Computed values

Calculations on MgCu2ZnO4 in P3m1 with PBEsol yield a volume of 11.5 Å3/atom.

With r²SCAN, we obtain for In2AlP3 in P3m1 a volume of 23.9 Å3/atom.

With PBE, we obtain for RbGaCuAs2 in P-4m2 (at 6 GPa) a volume of 24.0 Å3/atom.

With r2SCAN+rVV10, we obtain for CuO in Cmce (+1.2% biaxial strain in the (001) plane) a volume of 10.1 Å3/atom. When unstrained CuO (C2/c) is measured, the volume is 10.13 Å³/atom (diffraction).

Calculations on FeNiB2 in P21/m (+1.6% uniaxial strain along [001]) with PBEsol yield a volume of 7.7 Å3/atom.

Calculations on Sn3CO8 in Cmmm with SevenNet-l3i5 (machine-learned potential) yield a volume of 11.5 Å3/atom.

With PBEsol, we obtain for zinc-blende BAs (-1.6% biaxial strain in the (001) plane) a volume of 13.3 Å3/atom. In the lab, unstrained BAs (F-43m) shows a volume of 13.63 Å³/atom (diffraction).

Calculations on Pb2Sn2O5Te in I422 (at 2 GPa) with r²SCAN yield a volume of 16.2 Å3/atom.

Calculations on ordered Ge0.25Sn0.75O2 in R3m with AM05 yield a volume of 27.3 Å3/atom.

Calculations on AlN (+3% biaxial strain in the (0001) plane) with SevenNet-0 (machine-learned potential) yield a volume of 11.0 Å3/atom. In the lab, unstrained AlN (P63mc) shows a volume of 10.43 Å³/atom (diffraction).

Calculations on spinel HgCr2S4 (+0.5% uniaxial strain along [001]) with PBEsol yield a volume of 18.8 Å3/atom.

With PBEsol, we obtain for Ni3Pd in P-3m1 a volume of 11.6 Å3/atom.

Calculations on β-HGaO2 in Pmn21 with PBEsol yield a volume of 7.8 Å3/atom. Experimentally, HGaO2 (Pnma) has a volume of 8.19 Å³/atom (diffraction).

With PET-OMat-S (machine-learned potential), we obtain for CuMoN2 in P63/mmc a volume of 9.9 Å3/atom.

Calculations on CoCu in P-6m2 with MACE-MPA-0 (machine-learned potential) yield a volume of 11.4 Å3/atom.

With Stillinger-Weber (force field), we obtain for ordered Hg0.5Zn0.5S in P3m1 a volume of 22.3 Å3/atom.